Calculated properties

| formula | symmetry | system | method | remark | result | measured |
|---|---|---|---|---|---|---|
| Be4Si3GeAs4P4 | Cm | - | SevenNet-0 (machine-learned potential) | - | volume per atom 18.2 Å3/atom | - |
| zircon-type LaVO4 | - | - | r2SCAN | - | volume per atom 15.2 Å3/atom | LaVO4 (P21/c): volume 13.91 Å³/atom (diffraction) |
| ZnBi2SnO6 | R3 | arsenic-on-bismuth substitution (site 2 of 2), sublattice concentration 1/8 | LDA | doubtful: it includes the strain energy of another functional's geometry | substitution energy 0.69 eV | - |
| InAl2P3 | P3m1 | (11-20) surface, 4.0 Å film | r2SCAN | - | ionization potential (IP) 6.12 eV | - |
| Sn2SiGeO8 | Pmmm | - | mBJ | - | hole effective mass (harmonic mean over directions) 2.209 m₀ | - |
| Ti2S3Se | P3m1 | neutral missing sulfur atom (site 1 of 3), 24-atom cell, chemical potentials of the pure elements | r2SCAN+D3(BJ) | - | E_f 3.19 eV | - |
| hexagonal GeSb4Te7 | P-3m1 | - | HSE06@PBE | - | computed largest Eg near the Fermi energy 0.547 eV; computed energy gap between occupied and unoccupied states 0.547 eV | GeSb4Te7 (amorphous): optical gap 0.5 eV (film, optical transmission) |
| AlBN2 | P-4m2 | C substituting for N, 1 in 16 | PBEsol | - | a-axis lattice constant 2.795 Å; lattice constant c 4.166 Å; average distance from the dopant site to its 4 nearest neighbors 1.796 Å; relative change in volume per atom 0.857 % | - |
| ZrNbC2 | R-3m | (11-20) surface, 6.4 Å film | PBEsol | - | DOS near EF (about ±0.2 eV) 0.448 states/eV per atom | - |
| Cd3PbSe4 | Pm-3m | - | optB88-vdW | - | DOS near EF (about ±0.4 eV) 0.160 states/eV per atom; Voigt–Reuss–Hill shear modulus 27.22 GPa; Hill-averaged Young's modulus 70.12 GPa; νH 0.288; polycrystalline longitudinal elastic wave velocity vl 3.630 km s⁻¹; transverse sound velocity vt of the polycrystalline aggregate 1.981 km s⁻¹ | - |
| rock-salt YAs | Fm-3m | - | PBE | - | computed bandgap 0.00 eV | - |
| rock-salt AlAs | Fm-3m | - | rSCAN | - | DOS near EF (about ±0.4 eV) 0.330 states/eV per atom | - |
| WN | P63/mmc | neutral N interstitial, 32-atom cell, N-rich | PBEsol | - | E_f 5.02 eV | - |
| lautite (CuAsS) | - | (100) surface, film thickness 22.3 Å | PBE+D3 | - | E_vac − EF 4.31 eV | - |
| HgIn2 | - | (100)-oriented film, about 9 Å thick, with zinc in place of the outermost mercury | PBEsol | - | E_vac − EF 4.07 eV | - |
| Sb4SeS5 | Cm | sheet, 2 layers | PBE0@PBE | - | computed bandgap 1.20 eV | - |
| TaAs | I41md | (110) surface, film thickness 7.3 Å | PBE | - | surface energy γ 1.90 J m-2 | - |
| Sb2Se3 | Pnma | sheet, 2 layers | PBE+D3(BJ) | - | cleavage energy Ecl 0.56 J m-2 | - |
| marcasite-type FeP2 | - | (010) surface, film thickness 16.9 Å | PET-OMat-S (machine-learned potential) | - | surface energy γ 1.67 J m-2 | - |
| LuNiBi | I-4m2 | Pb substituting for Bi, under -1% of biaxial strain in the (001) plane, 1 in 8 | PBE | - | computed energy gap between occupied and unoccupied states 0.000 eV | - |
| A-type Gd2O3 | - | (0001) surface, film thickness 11.5 Å | LDA | - | ionization potential (IP) 6.05 eV | - |
| TaVP2 | Imm2 | - | PBE | doubtful | DOS near EF (about ±0.2 eV) 0.225 states/eV per atom | - |
| PdSn4 | Ccce | - | r2SCAN | - | ρ_calc 7.978 g/cc; average nearest-neighbor distance ⟨dNN⟩ 2.800 Å; a-axis lattice constant 6.483 Å; cell parameter along the b axis 11.67 Å; lattice constant c 6.398 Å; average bond length from Pd to its 8 closest atoms 2.808 Å | a = 6.442, b = 11.445, c = 6.389 Å (diffraction, on the paper's own axes) |
| NbWSi4 | - | (010)-oriented film, thickness ≈ 12 Å, indexed as {001} in the underlying tetragonal cell, Al substituted for the outermost Si | PBE | - | E_vac − EF 3.31 eV | - |